Simulation summary

As measured, FeCoNi (alloy, Fm-3m) has a bulk modulus of 177 GPa (from single-crystal sound velocities).
Q: What does MEAM (force field) give for FeCoNi (space group I4mm)?
A: The bulk elastic modulus is 193 GPa.

Q: What does PBEsol give for In2Ga2AlAs5 (space group Imm2)?
A: The bulk elastic modulus is 64 GPa.

Q: What does PBE give for SnPbSe2 (space group P4/mmm)?
A: The bulk elastic modulus is 48 GPa.

Task: estimate the PBEsol result for HfTaB4 (space group Immm).
Answer: bulk elastic modulus 293 GPa

Q: What does GFN1-xTB (tight binding) give for ZrGeSi4N8 (space group Pm)?
A: The bulk elastic modulus is 126 GPa.

Q: What does PET-MAD-S 1.6 (machine-learned potential) give for InB2N3 (space group Cmc21)?
A: The bulk elastic modulus is 317 GPa.

Task: estimate the SevenNet-l3i5 (machine-learned potential) result for AgFeAs (space group P4/nmm) (remark: doubtful: it relaxed to a cell whose proportions differ from the given one's by over 8%).
Answer: bulk elastic modulus 107 GPa

Q: What does SevenNet-l3i5 (machine-learned potential) give for YInSi2O7 (space group C2)?
A: The bulk elastic modulus is 138 GPa.

Task: estimate the PET-OMat-S (machine-learned potential) result for Yb4SeS3 (space group Pm-3m).
Answer: bulk elastic modulus 86 GPa

Q: What does PET-OMAD-S (machine-learned potential) give for In2PSb (space group R-3m)?
A: The bulk elastic modulus is 61 GPa.

Q: What does PBEsol give for Mg2SeS (space group Cm)?
A: The bulk elastic modulus is 53 GPa.

Task: estimate the SevenNet-0 (machine-learned potential) result for HfSiSn2O8 (space group Immm).
Answer: bulk elastic modulus 194 GPa

Task: estimate the MACE-MPA-0 (machine-learned potential) result for SnGe4Te5 (space group Cm).
Answer: bulk elastic modulus 29 GPa

Q: What does LDA give for rubidium graphite (RbC8) (space group P6/mmm)?
A: The bulk elastic modulus is 108 GPa.

Q: What does PBE+D3(BJ) give for HfZrS4 (space group P-1)?
A: The bulk elastic modulus is 39 GPa.

Task: estimate the SevenNet-l3i5 (machine-learned potential) result for Hf3ZrN4 (space group Pm-3m).
Answer: bulk elastic modulus 258 GPa

Q: What does PBE give for MgZnO2 (space group P-4m2)?
A: The bulk elastic modulus is 121 GPa.

Task: estimate the LAK result for Ca2TeSe (space group P4/mmm).
Answer: bulk elastic modulus 47 GPa

When S (orthorhombic, Fddd) is measured, the bulk modulus is 7.7 GPa.
Q: What does r²SCAN+D4 give for sulfur (S) (space group Pm-3m)?
A: The bulk elastic modulus is 92 GPa.

Q: What does MACE-MPA-0 (machine-learned potential) give for Sn4S5Se3 (space group R3m)?
A: The bulk elastic modulus is 35 GPa.

Q: What does PET-MAD-S 1.6+D3(BJ) (machine-learned potential) give for Mo4S7Se (space group Cm)?
A: The bulk elastic modulus is 52 GPa.

Task: estimate the MACE-MPA-0 (machine-learned potential) result for AgCuAl (space group P3m1).
Answer: bulk elastic modulus 94 GPa

Task: estimate the PET-MAD-S 1.6 (machine-learned potential) result for Li2CuAlAs2 (space group R3m).
Answer: bulk elastic modulus 42 GPa

Q: What does PET-OMat-S (machine-learned potential) give for Be2CdZnSe4 (space group Cm)?
A: The bulk elastic modulus is 60 GPa.